Computed values

According to GGA-PBEsol, Mn2OsSn (space group F-43m) (on the lattice of Mn2FeSn) (remark: doubtful) has a total magnetic moment per atom of 0.51 μ_B/atom.
At the PBEsol+SOC level, Cu2Sb-type MnAlGe (space group P4/nmm) (+1% uniaxial strain along [001]) shows a total magnetic moment per atom of 0.71 μ_B/atom. Measurements on unstrained MnAlGe (Cu2Sb type, P4/nmm) find a saturation moment per atom of 0.567 μB.
At the MS-B86bl level, AuNi₃ (space group Pm3̄m, no. 221) (in the unit cell of AuCu₃) shows a total magnetic moment per atom of 0.55 μ_B/atom. In experiments on unstrained Ni0.75Au0.25 (alloy, Fm-3m), the saturation moment per atom is 0.32 μB (quenched solid solution, from saturation magnetisation extrapolated to 0 K).
According to GGA-PBEsol, CrFe₂Ir₉ (space group P3̄m1, no. 164) (remark: doubtful: two programs disagree under PBEsol) has a total magnetic moment per atom of 0.51 μ_B/atom.
At the DFT-LDA level, Ir₄Co (space group I4/m, no. 87) shows a total magnetic moment per atom of 0.18 μ_B/atom.
According to r2SCAN+rVV10, Mg3Pt6CoNi2 (space group C2/m) has a total magnetic moment per atom of 0.39 μ_B/atom.
According to WC, MnNiIrSn (space group Pmmm, no. 47) has a total magnetic moment per atom of 1.01 μ_B/atom.
At the HSE06 hybrid DFT level, ErPtBi (space group F-43m) (+2% biaxial strain in the (001) plane) shows a total magnetic moment per atom of 1.00 μ_B/atom.
At the PBEsol+SOC level, SrCo₂CuO₄ (space group P4/mmm, no. 123) shows a total magnetic moment per atom of 0.62 μ_B/atom.
At the SCAN level, MnFeNiGa (space group F4̄3m, no. 216) shows a total magnetic moment per atom of 1.03 μ_B/atom. Measurements on it find a saturation moment per atom of 0.8625 μB (5 K, SQUID magnetometry).
According to r2SCAN+SOC, YTiPdCu (space group F4̄3m, no. 216) (remark: doubtful: the run may have ended in a false, metastable or unconverged electronic or spin state) has a total magnetic moment per atom of 0.00 μ_B/atom.
According to WC, L12 Ni₃Fe (space group Pm3̄m, no. 221) has a total magnetic moment per atom of 1.19 μ_B/atom. Experimentally, it has a saturation moment per atom of 1.22 μB (single crystal, 300 K, atomically ordered, volume magnetization).
According to GGA-PBEsol, Cd₂HgMnS₄ (space group R3m, no. 160) (remark: not the ground state) has a total magnetic moment per atom of 0.62 μ_B/atom.
At the B1WC level, Fr2MoAuI6 (space group Fm-3m) shows a total magnetic moment per atom of 0.30 μ_B/atom.
At the DD-RSH-CAM level, MnTe (space group Cmc2₁, no. 36) shows a total magnetic moment per atom of 0.00 μ_B/atom.
According to r2SCAN+rVV10, Ba₂LaRuO₆ (space group R3̄, no. 148) ((0001)-plane biaxial strain: +1.5%) (remark: not the ground state) has a total magnetic moment per atom of 0.30 μ_B/atom.
According to DFT-LDA, NbVRh₄Sn₂ (space group Cmmm, no. 65) (remark: not the ground state) has a total magnetic moment per atom of 0.22 μ_B/atom.
According to r2SCAN meta-GGA, CoNiCu₁₀ (space group C2/m, no. 12) has a total magnetic moment per atom of 0.16 μ_B/atom.
According to DFT-LDA, FeCo₄Ge₃ (space group P4/mmm, no. 123) has a total magnetic moment per atom of 0.77 μ_B/atom.
At the DFT-LDA level, Cu3Co4Ge2 (space group P-3m1) shows a total magnetic moment per atom of 0.19 μ_B/atom.
According to LAK, L12 CrNi3 (space group Pm-3m) (+1% uniaxial strain along [001]) has a total magnetic moment per atom of 1.08 μ_B/atom.
At the GGA-PBEsol level, ErPdSn (space group P6̄2m, no. 189) shows a total magnetic moment per atom of 0.88 μ_B/atom.
According to HISS, KErTe₂ (space group R3̄m, no. 166) has a total magnetic moment per atom of 0.75 μ_B/atom.
According to PBEsol+SOC, ZrVBr6 (space group P-31m) has a total magnetic moment per atom of 0.00 μ_B/atom.
At the HSE06 hybrid DFT level, CrAl (space group Pm3̄m, no. 221) (remark: not the ground state) shows a total magnetic moment per atom of 1.53 μ_B/atom.
According to GGA-PBEsol, MnSiO3 (space group R-3) (+1.6% biaxial strain in the (0001) plane) has a total magnetic moment per atom of 0.00 μ_B/atom.
According to r2SCAN+rVV10, NiCo (space group Pm-3m) has a total magnetic moment per atom of 1.33 μ_B/atom. As measured, NiCo (Fm-3m) has a saturation moment per atom of 1.2 μB (extrapolated to 0 K and infinite field, magnetic induction).
According to GGA-PBEsol, TaRhAuMn (space group I4̄m2, no. 119) (in the unit cell of TaRhNiMn) has a total magnetic moment per atom of 0.00 μ_B/atom.
According to HSE06 hybrid DFT, ordered MgScMo₀.₅W₀.₅O₄ (space group C2/m, no. 12) (pressurized to 5 GPa) (remark: not the ground state) has a total magnetic moment per atom of 0.00 μ_B/atom.
At the HSE06 hybrid DFT level, WVTe₄ (space group Amm2, no. 38) shows a total magnetic moment per atom of 0.17 μ_B/atom.
At the PBEsol+SOC level, PtNi3O6 (space group R3) (+3% biaxial strain in the (0001) plane) shows a total magnetic moment per atom of 0.00 μ_B/atom.
At the DFT-LDA level, L12 Fe₃Ga ((001)-plane biaxial strain: +2%) shows a total magnetic moment per atom of 1.67 μ_B/atom.